Crystal & Space group & Theory & Computed smallest direct band-gap energy E$_{g}$,dir [eV] & experiment \\
\hline
BaGe2S5 & Fd-3m & HSE06 & 3.36 & - \\
Ag3PO4 & Pmn21 & r2SCAN+rVV10 & 1.20 & - \\
Tl2CuScCl6 & Fm-3m & HSE06 & 3.50 & - \\
BiCl$_{3}$ & P6$_{3}$/m, no. 176 & HSE06 & 4.33 & - \\
Tl$_{2}$Te$_{3}$ & C2/c, no. 15 & HSE06 & 1.19 & band gap = 0.68 eV \\
Li$_{4}$(BH$_{4}$)Cl$_{3}$ & P31c, no. 159 & HSE06 & 7.68 & - \\
Li2CuAlAs2 & Ibam & r2SCAN+rVV10 & 1.28 & - \\
SnNbCl$_{7}$ & Cm, no. 8 & HSE06 & 2.13 & - \\